GaAsP2O8 (space group C2) was studied in G0W0 with spin-orbit coupling, where its calculated VBM–CBM gap equals 6.92 eV.
Within HSE06, HgTaO3 (space group Amm2) is found to have a calculated VBM–CBM gap of 0.00 eV.
Sr4Sb4I3 (space group I4/mmm) was studied in optB86b-vdW, where its calculated VBM–CBM gap equals 0.00 eV.
Within r²SCANh, Tl2BaO2 (space group R-3m) is found to have a calculated VBM–CBM gap of 2.51 eV.
Within r²SCAN+rVV10, KMgCl3 (space group P4/mbm) is found to have a calculated VBM–CBM gap of 5.55 eV.
Within r²SCAN+U, Na2MnI2Br2 (space group Cmmm) is found to have a calculated VBM–CBM gap of 3.25 eV.
Mg2BeP2 (space group P3m1) was studied in HSE06, where its calculated VBM–CBM gap equals 1.43 eV.
LaIrS6 (space group R-3) was studied in PBEsol, where its calculated VBM–CBM gap equals 0.79 eV.
Cu3AlS4 (space group P-43m) was studied in r²SCAN+rVV10, where its calculated VBM–CBM gap equals 0.00 eV.
Within HSE06, Nd2Ti3O9 (space group C2/m) (remark: 4f levels left out) is found to have a calculated VBM–CBM gap of 3.52 eV.
LuSF (space group Pnma) was studied in HSE06, where its calculated VBM–CBM gap equals 3.79 eV.
Ca4MgSi2N6 (space group C2/m) was studied in DD-r²SCANH, where its calculated VBM–CBM gap equals 4.30 eV.
In experiments on AgAlSe2 (I-42d), the band gap is 2.55 eV. chalcopyrite AgAlSe2 was studied in DD-RSH-CAM with spin-orbit coupling, where its calculated VBM–CBM gap equals 2.85 eV.
La2SnTe (space group R-3m) was studied in PBE, where its calculated VBM–CBM gap equals 0.00 eV.
CsCuSe (space group Cmcm) was studied in HSE06, where its calculated VBM–CBM gap equals 2.52 eV.
Within r²SCAN+rVV10, La3Ir2HgC2 (space group Pmmm) is found to have a calculated VBM–CBM gap of 0.00 eV.
Bi4Re2O13 (space group P2_1) was studied in r²SCAN+rVV10, where its calculated VBM–CBM gap equals 3.01 eV.
Ba3ZnNb2O9 (space group P-3m1) was studied in HSE06, where its calculated VBM–CBM gap equals 4.35 eV.
K3Nb3O6(BO3)2 (space group P31m) was studied in HSE06, where its calculated VBM–CBM gap equals 3.92 eV.
Within HSE06, Cd6Se5Br2 (space group I-4m2) is found to have a calculated VBM–CBM gap of 1.85 eV.
Within HSE06, Li2Ca3Ge2Te6 (space group R-3m) is found to have a calculated VBM–CBM gap of 2.10 eV.
Within HSE06, KTaSiS5 (space group P1) is found to have a calculated VBM–CBM gap of 1.94 eV.
Measurements on CuI (F-43m) find a band gap of 2.95 eV. Within r²SCAN+D4, CuI (space group R-3m) is found to have a calculated VBM–CBM gap of 1.34 eV.
In experiments on LiCl (phase not stated), the band gap is 9.4 eV (minimum gap). LiCl (space group P63/mmc) was studied in HSE06, where its calculated VBM–CBM gap equals 7.74 eV.